First-principles data

## K5BaNb6O18 in P4/mmm, No. 123
r2SCAN results
volume: 13.0 Å³ per atom

## V2AlAs3 in C2, No. 5
r2SCAN+rVV10 results
largest atomic moment: 1.75 μB
magnetisation: 0.00 T
size of the spin polarisation at Fermi level: 0.00 %
lead of parallel spins over the best other order: -60 meV per magnetic atom

## Ba2SiP4 in I-42d, No. 122
r2SCAN results
density: 3.88 g/cm³
energy above competing phases: -26 meV/atom
cohesive energy: 4.14 eV/atom

## AuGeNbO5 in P-1, No. 2
r2SCAN results
density: 6.27 g/cm³
energy above competing phases: 131 meV/atom
cohesive energy: 5.32 eV/atom

## Pt2MoO7(001) in P-1, No. 2
r2SCAN results
remark: may be polar
surface energy: 1.82 J/m²

## Zn2(CO3)S in P2
r2SCAN+rVV10 results
theoretical band gap: 2.69 eV

## NbAuSn2 in R-3m, No. 166
r2SCAN results
net moment: 0.00 μB per atom

## Fe6Al9Ge in P4mm, No. 99
PBEsol results
net moment: 0.00 μB per atom

## RbKAgO(NO3) in P2, No. 3
HSE06 results
theoretical least direct gap: 2.28 eV

## FeO in P42/mmc, No. 131
a test of r2SCAN+U's magnetic order (no splitting calculated) results
mean altermagnetic splitting in HSE06: 0.000 eV

## VFe in I4/mcm, No. 140, double counting: fixed, bands: pbesol, kelvin: 600
PBEsol+DMFT at 600 K with a fixed double counting results
magnetic ions' share of the states at the poorer edge of the gap by DMFT, taken as 0 if there is no gap or a wide band sets it: 0.00 %

## BiGaO2(CO3) in P21/c
r2SCAN+rVV10 results
energy of formation: -1.68 eV per atom

## BaSrRuNbO6 in F-43m, No. 216
PBEsol+DMFT at 600 K results
magnetic ions' share of the states at the poorer edge of the gap by DMFT, taken as 0 if there is no gap or a wide band sets it: 0.00 %

## Lu13Co18H24 in P4/mmm, No. 123
r2SCAN results
volume: 10.9 Å³ per atom

## V11Mn8Al5 in Cmmm, No. 65
r2SCAN results
remark: the magnetic order is undecided
net moment: 0.52 μB per atom

## Cu3Cd2Mn3Tc8O24 in Pm-3
r2SCAN+U results
magnetisation with spins free to turn: 0.23 T
lead of the lowest order, collinear or not, over parallel spins: 180 meV per magnetic atom

## BaMoO3F2 in P-1, No. 2, gap: HSE06, wavelength: 204, thickness: 500
r2SCAN with independent particles and HSE06's gap, where absorption reaches 1 per μm results
remark: by direct transitions alone, 0.10 eV above the indirect gap
photon energy at which absorption reaches 1 per μm: 5.57 eV

## Cr2Nb11O8 in I4/mmm, No. 139
PBEsol results
volume: 13.2 Å³ per atom

## Ba2GaO3 in P-31m, No. 162
r2SCAN results
volume: 18.5 Å³ per atom

## Rb2Ti2C9S4 in P-3m1, No. 164
r2SCAN results
energy of formation: -0.70 eV per atom

## CuIr2O5 in C2/c
r2SCAN results
net moment: 0.00 μB per atom

## CaNb2S6 in P1, No. 1
r2SCAN results
density: 3.52 g/cm³
energy above competing phases: 84 meV/atom
cohesive energy: 4.92 eV/atom
states at Fermi level: 0.10 per eV per atom

## VO2 in Pbca, No. 61
r2SCAN+U results
bulk modulus: 215 GPa
observed: VO2 (monoclinic M1, P21/c): bulk modulus 194 GPa (single crystal, 300 K, single-crystal XRD equation of state)

## Sc3ZrIr4BiSb3(100) in P-43m, No. 215
r2SCAN results
surface energy: 1.39 J/m²

## MgAl2O4 in I-42m, No. 121
r2SCAN results
net moment: 0.00 μB per atom

## Ti8Co2CuC8 in Cmme, No. 67
r2SCAN results
volume: 10.4 Å³ per atom

## Bi2ZnTiO6 in P312, No. 149
r2SCAN+D4 results
energy of formation: -1.88 eV per atom

## pyrochlore Y2Ti2O7 in Fd-3m
r2SCAN results
bulk modulus: 204 GPa
observed: bulk modulus 204 GPa (high-pressure X-ray diffraction)

## Nb2VO7 in C2, No. 5
r2SCAN+U+rVV10 results
largest atomic moment: 0.70 μB
magnetisation: 0.00 T
lead of parallel spins over the best other order: -4 meV per magnetic atom

## Zn2V2O7 in P21/c, No. 14
r2SCAN results
net moment: 0.00 μB per atom

## MgBe2WN4 in I-42m, No. 121
HSE06 results
theoretical band gap: 4.08 eV

## Nb4Fe5Ge3 in C2/m, No. 12, j: 0.7, double counting: fixed, bands: pbesol, kelvin: 600
PBEsol+DMFT at 600 K with J = 0.7 eV and a fixed double counting results
magnetic ions' share of the states at the poorer edge of the gap by DMFT, taken as 0 if there is no gap or a wide band sets it: 0.00 %